## PaVO5 in #57
DFT-HSE06 results
magnetic moment per atom: 0.00 Bohr magnetons per atom

## SrPo in Fm-3m, temperature: 300
DFT-r2SCAN results
LTC in the direction of easiest heat flow at room temperature from the phonon Boltzmann equation at the r2SCAN level: 6.29 W/m·K
isotopically pure average lattice thermal conductivity at room temperature (r2SCAN, BTE): 6.29 W/m·K
proportion of heat-carrying phonon scattering due to four-phonon interactions in an r2SCAN BTE calculation at room temperature: 15.0 %
thermal-conductivity-weighted median phonon mean free path at room temperature from r2SCAN BTE calculations: 31.3 nm
r2SCAN-BTE κ_l ∥ a at room temperature: 6.29 W/m·K
κ_lat,b (300 K, BTE, r2SCAN): 6.29 W/m·K

## Ca4In2N in I41/amd
r2SCAN with the coupling to phonons results
Sommerfeld constant γ from r2SCAN: 6.19 mJ/(mol K²)

## ordered In0.5GaAl0.5O3 in #15
DFT-PBEsol results
density ρ: 5.67 g/cm^3

## ordered MgSn0.5Si0.5N2 in #121
DFT-r2SCAN results
density ρ: 4.33 g/cm^3
decomposition energy (negative if stable): 74 meV/atom
atomisation energy per atom: 4.67 eV atom⁻¹

## Zr3TlO in #221
DFT-r2SCAN results
cell volume per atom: 18.4 Å³/atom

## Sr2Cu15Zn2 in R-3m
DFT-r2SCAN results
density ρ: 7.68 g/cm^3
decomposition energy (negative if stable): 28 meV/atom
atomisation energy per atom: 3.46 eV atom⁻¹
electronic density of states at the Fermi level N(E_F): 0.33 per eV per atom

## Sc5Ru in #65
DFT-r2SCAN results
density ρ: 4.21 g/cm^3
decomposition energy (negative if stable): 171 meV/atom
atomisation energy per atom: 4.49 eV atom⁻¹
electronic density of states at the Fermi level N(E_F): 0.75 per eV per atom

## Sc8CoCu2 in #12
DFT-r2SCAN results
cell volume per atom: 20.0 Å³/atom

## γ-Bi2Sn2O7
DFT-HSE06 results
cell volume per atom: 13.5 Å³/atom

## PtSc2O4 in I4/mmm
DFT-r2SCAN results
magnetic moment per atom: 0.00 Bohr magnetons per atom

## In2VO5 in #62
DFT-r2SCAN results
remark: the magnetic order is undecided
magnetic moment per atom: 0.12 Bohr magnetons per atom

## Rh3SnB in #221
DFT-r2SCAN results
shear modulus μ: 78 GPa
Young modulus: 209 GPa

## Cu2CdSnTe4 in I-42m
r2SCAN+rVV10 with the gap of HSE06, with independent particles results
extinction coefficient k of the film at 193 nm: 2.22
film refractive index at 193 nm: 1.93
absorber thickness for OD = 3 at λ = 193 nm: 48 nm

## (102) chalcopyrite CdSnP2 surface
DFT-r2SCAN results
surface energy: 0.73 J/m²

## (11-20) Sc2RuZn3 surface in #194
DFT-r2SCAN results
surface energy: 1.51 J/m²

## elpasolite Cs2KInF6 in Fm-3m
DFT-r2SCAN results
density ρ: 4.47 g/cm^3
decomposition energy (negative if stable): -39 meV/atom
atomisation energy per atom: 4.01 eV atom⁻¹

## In3GeO6 in #148
DFT-r2SCAN results
magnetic moment per atom: 0.00 Bohr magnetons per atom

## MgHfO3 in R3c
G0W0@r2SCAN results
calculated difference between the direct and fundamental G0W0 band gaps without excitonic effects: 0.02 eV

## MgIrF6 in #148
DFT-r2SCAN results
ΔH_f: -2.48 eV atom⁻¹

## YHf2N3 in #164
DFT-PBEsol results
electrical resistivity of a square nanowire 8 nm wide at room temperature: 24.9 μΩ·cm

## chalcopyrite ZnGeP2 in #122
r2SCAN+rVV10 results
r2SCAN-BTE κ_l ∥ a at room temperature: 44.24 W/m·K
κ_lat,b (300 K, BTE, r2SCAN): 44.24 W/m·K
κ_L,c(300 K) from DFT (r2SCAN) + phonon BTE: 42.35 W/m·K
thermal-conductivity-weighted median phonon mean free path at room temperature from r2SCAN BTE calculations: 496.2 nm
isotopically pure average lattice thermal conductivity at room temperature (r2SCAN, BTE): 47.80 W/m·K
proportion of heat-carrying phonon scattering due to four-phonon interactions in an r2SCAN BTE calculation at room temperature: 9.4 %
measured: thermal conductivity = 35 W/(m K) (in the basal plane, 300 K), thermal conductivity = 36 W/(m K) (along c, 300 K)

## Mg2MoO4 in #91
r2SCAN+U results
ΔH_f: -2.59 eV atom⁻¹

## Ba2Sr6MnTi7O24 in #35
r2SCAN+U results
maximum local moment m_max: 2.60 μ_B
magnetization: 0.00 T
energetic preference for ferromagnetism over the lowest-lying alternative ordering: -4 meV per magnetic atom